First-principles data

SrCaPd2Cd4Si2 (space group C2, monoclinic) / DFT-r2SCAN / cell volume per atom: 21.8 Å3/atom
CrPt4Ni3 (space group I4/mmm, tetragonal), uniaxial strain ∥ [001]: -1.2% / DFT-HSE06 / net magnetic moment μ: 0.91 μB per atom
NbRu4Al3 (space group P4/mmm) / PET-OMAD-S (machine-learned potential) / arithmetic mean of the Voigt and Reuss shear moduli: 104.2 GPa / Hill-averaged Young's modulus: 268.7 GPa / elastic stiffness coefficient c11: 358.0 GPa / elastic stiffness coefficient c12: 131.0 GPa / elastic stiffness coefficient c13: 147.9 GPa / elastic stiffness coefficient c33: 349.4 GPa
AgBGe4N4 (space group P-43m, cubic) / PET-OMAD-S (machine-learned potential) / formation energy: 1.41 eV atom⁻¹
Zn5STe4 (space group Imm2) / Stillinger-Weber (force field) (remark: without LO-TO splitting) / ω_max(Γ): 411 cm-1
CoPt3Al12 (space group P4/mmm, tetragonal), (001) in-plane biaxial strain of -2.25%, no out-of-plane cell relaxation / WC / density of states N(E) averaged over approximately EF ± 0.4 eV: 0.395 states/eV per atom
Mg2CuInS4 (space group I-42m) / MACE-MPA-0 (machine-learned potential) (remark: without LO-TO splitting) / ω_max(Γ): 331 cm-1
HfCdGa2 (space group P4/mmm, tetragonal) / MACE-MPA-0 (machine-learned potential) / elastic stiffness coefficient c44: 51.82 GPa / isotropic Poisson ratio (VRH): 0.297 / aggregate compressional wave velocity VP: 3.987 km/s / polycrystalline transverse sound velocity: 2.143 km/s / Debye temperature ΘD from the average sound velocity: 270.4 K
YLuAl2O6 (space group P-3m1, trigonal), uniaxial strain ∥ [1-100]: -1% / DFT-r2SCAN / harmonic mean of the directional hole effective masses: 1.282 m₀ / E(ε) − E(0): 0.773 meV atom⁻¹ / applied uniaxial stress (σ > 0 for tension): -1.886 GPa
MnPt (space group Pmma, orthorhombic) / DFT-PBEsol / computed band gap: 0.00 eV; vs observed: MnPt (P4/mmm): band gap = 0 eV (metallic, no gap)
Sc3Co2Ag3 (space group P-62m, hexagonal) / DFT-r2SCAN / formation energy: -0.16 eV atom⁻¹
Ti3Cr2 (space group R-3m, rhombohedral) / DFT-r2SCAN / computed band gap: 0.00 eV